Computed values

## HfCuAu (I4mm)
r²SCAN results
remark: the magnetic order is undecided
largest atom-resolved magnetic moment: 0.14 μ_B
magnetization: 0.07 T
magnitude of the spin polarisation P at the Fermi energy: 22 %
FM stabilisation energy against the most favourable competing order: 1 meV per magnetic atom

## L10 MnIr (P4/mmm)
r²SCAN results
largest atom-resolved magnetic moment: 3.43 μ_B
magnetization: 0.00 T
magnitude of the spin polarisation P at the Fermi energy: 0.00 %
FM stabilisation energy against the most favourable competing order: -181 meV per magnetic atom

## NaBa₃In (Cmcm, no. 63)
r2SCAN+rVV10 results
largest atom-resolved magnetic moment: 0.17 μ_B
magnetization: 0.00 T
magnitude of the spin polarisation P at the Fermi energy: 0.00 %
FM stabilisation energy against the most favourable competing order: -18 meV per magnetic atom

## Na₄Mn₅O₁₂ (C2, no. 5)
r²SCAN results
remark: the magnetic order is undecided
largest atom-resolved magnetic moment: 2.53 μ_B
magnetization: 0.15 T
FM stabilisation energy against the most favourable competing order: -13 meV per magnetic atom

## FeBrCl (P6₃mc, no. 186)
r2SCAN+rVV10 results
remark: the magnetic order is undecided
largest atom-resolved magnetic moment: 3.51 μ_B
magnetization: 0.00 T

## MnFeCo6 (P4/mmm)
r²SCAN results
largest atom-resolved magnetic moment: 3.39 μ_B
magnetization: 2.28 T
magnitude of the spin polarisation P at the Fermi energy: 68 %
FM stabilisation energy against the most favourable competing order: 136 meV per magnetic atom

## BaGdPd₄Si₄ (P4/mmm, no. 123)
r²SCAN results
largest atom-resolved magnetic moment: 7.13 μ_B
magnetization: 0.00 T
magnitude of the spin polarisation P at the Fermi energy: 0.00 %
FM stabilisation energy against the most favourable competing order: -7 meV per magnetic atom

## Cr₅SiB₂ (I4/mcm, no. 140)
r²SCAN results
largest atom-resolved magnetic moment: 1.62 μ_B
magnetization: 0.00 T
magnitude of the spin polarisation P at the Fermi energy: 0.00 %

## K₃MoF₆ (Fm3̄m, no. 225)
r2SCAN+U results
remark: the magnetic order is undecided
largest atom-resolved magnetic moment: 1.72 μ_B
magnetization: 0.19 T
FM stabilisation energy against the most favourable competing order: 0.0 meV per magnetic atom

## Ce₂AlVO₆ (P2₁/c, no. 14)
r2SCAN+U results
remark: the magnetic order is undecided
largest atom-resolved magnetic moment: 1.55 μ_B
magnetization: 0.41 T
FM stabilisation energy against the most favourable competing order: 3 meV per magnetic atom

## CsEr₆CI₁₂ (R3̄, no. 148)
HSE06 results
remark: 4f moments left out
largest atom-resolved magnetic moment: 0.18 μ_B
magnetization: 0.00 T

## La₂Mn₃FeSi₄ (P4̄m2, no. 115)
r²SCAN results
largest atom-resolved magnetic moment: 3.61 μ_B
magnetization: 0.18 T
magnitude of the spin polarisation P at the Fermi energy: 4 %
FM stabilisation energy against the most favourable competing order: -105 meV per magnetic atom

## La₆FeSn₂ (P6̄2m, no. 189)
r²SCAN results
largest atom-resolved magnetic moment: 2.87 μ_B
magnetization: 0.00 T
magnitude of the spin polarisation P at the Fermi energy: 0.00 %
FM stabilisation energy against the most favourable competing order: -248 meV per magnetic atom

## Pb₂EuI₆ (R3̄m, no. 166)
r2SCAN+rVV10 results
remark: the magnetic order is undecided
largest atom-resolved magnetic moment: 6.93 μ_B
magnetization: 0.21 T
FM stabilisation energy against the most favourable competing order: 0.0 meV per magnetic atom

## Mn₂FeB₂ (P4/mbm, no. 127)
r²SCAN results
largest atom-resolved magnetic moment: 2.37 μ_B
magnetization: 1.71 T
magnitude of the spin polarisation P at the Fermi energy: 43 %
FM stabilisation energy against the most favourable competing order: 50 meV per magnetic atom

## K₃Mo₂Br₉ (P6₃/m, no. 176)
r2SCAN+U+rVV10 results
largest atom-resolved magnetic moment: 2.23 μ_B
magnetization: 0.00 T
FM stabilisation energy against the most favourable competing order: -43 meV per magnetic atom

## TlFe₂Cl₆ (C2/c, no. 15)
r²SCAN results
largest atom-resolved magnetic moment: 3.59 μ_B
magnetization: 0.00 T
FM stabilisation energy against the most favourable competing order: -5 meV per magnetic atom

## Ni2GaS3 (Cc)
r²SCAN results
largest atom-resolved magnetic moment: 1.03 μ_B
magnetization: 0.00 T
magnitude of the spin polarisation P at the Fermi energy: 0.00 %
FM stabilisation energy against the most favourable competing order: -5 meV per magnetic atom

## Hf4Fe2In5 (P2/m)
r²SCAN results
largest atom-resolved magnetic moment: 1.49 μ_B
magnetization: 0.09 T
magnitude of the spin polarisation P at the Fermi energy: 18 %
FM stabilisation energy against the most favourable competing order: 7 meV per magnetic atom

## Gd₃CuO₆ (Amm2, no. 38)
r2SCAN+U results
remark: the magnetic order is undecided
largest atom-resolved magnetic moment: 6.86 μ_B
magnetization: 0.57 T
FM stabilisation energy against the most favourable competing order: -3 meV per magnetic atom

## Ni₅Rh₄ (I4/mmm, no. 139)
PBEsol results
largest atom-resolved magnetic moment: 0.64 μ_B
magnetization: 0.47 T
magnitude of the spin polarisation P at the Fermi energy: 12 %
FM stabilisation energy against the most favourable competing order: 9 meV per magnetic atom

## braunite (Mn₇SiO₁₂)
r2SCAN+U results
largest atom-resolved magnetic moment: 4.21 μ_B
magnetization: 1.61 T
FM stabilisation energy against the most favourable competing order: 17 meV per magnetic atom

## antiperovskite Ti₃InN
r²SCAN results
largest atom-resolved magnetic moment: 0.38 μ_B
magnetization: 0.00 T
magnitude of the spin polarisation P at the Fermi energy: 0.00 %
FM stabilisation energy against the most favourable competing order: -14 meV per magnetic atom

## Y₂Co₁₇ (R3̄m, no. 166)
r²SCAN results
largest atom-resolved magnetic moment: 1.96 μ_B
magnetization: 1.40 T
magnitude of the spin polarisation P at the Fermi energy: 65 %
FM stabilisation energy against the most favourable competing order: 100 meV per magnetic atom
experiment: saturation magnetisation 1.26 T (Th2Zn17 type)

## V₃Fe₄Ga (R3̄m, no. 166)
OFR2 results
largest atom-resolved magnetic moment: 1.07 μ_B
magnetization: 0.00 T
magnitude of the spin polarisation P at the Fermi energy: 0.00 %
FM stabilisation energy against the most favourable competing order: -5 meV per magnetic atom

## GdFe₄Ga₈ (I4/mmm, no. 139)
r²SCAN results
remark: the magnetic order is undecided
largest atom-resolved magnetic moment: 7.14 μ_B
magnetization: 0.10 T
magnitude of the spin polarisation P at the Fermi energy: 37 %
FM stabilisation energy against the most favourable competing order: -9 meV per magnetic atom

## FePO4 (Cmcm)
r2SCAN+U results
largest atom-resolved magnetic moment: 3.98 μ_B
magnetization: 0.00 T
FM stabilisation energy against the most favourable competing order: -23 meV per magnetic atom
experiment: FePO4 (Pnma): ordered moment 4.15 μB (for Fe, at 2 K, by neutron diffraction, on a powder)

## Cu2NiO3 (Pmmn)
r²SCAN results
largest atom-resolved magnetic moment: 1.57 μ_B
magnetization: 0.00 T
FM stabilisation energy against the most favourable competing order: -105 meV per magnetic atom

## Sr2IrO4 (I4/mmm)
r²SCAN results
remark: the magnetic order is undecided
largest atom-resolved magnetic moment: 0.44 μ_B
magnetization: 0.11 T
magnitude of the spin polarisation P at the Fermi energy: 67 %
FM stabilisation energy against the most favourable competing order: 0.0 meV per magnetic atom
experiment: Sr2IrO4 (I41/acd): ordered moment 0.3 μB (for Ir), saturation moment per atom 0.02 μB (weak ferromagnetic net moment from canted spins)

## FeCo₅Al₄ (R3̄m, no. 166)
r²SCAN results
largest atom-resolved magnetic moment: 3.01 μ_B
magnetization: 0.00 T
magnitude of the spin polarisation P at the Fermi energy: 0.00 %
FM stabilisation energy against the most favourable competing order: -4 meV per magnetic atom

## Bi₆IrO₁₂ (R3̄, no. 148)
r²SCAN results
largest atom-resolved magnetic moment: 1.02 μ_B
magnetization: 0.00 T
FM stabilisation energy against the most favourable competing order: -82 meV per magnetic atom

## barium monoferrite (BaFe₂S₄)
r²SCAN results
largest atom-resolved magnetic moment: 3.17 μ_B
magnetization: 0.00 T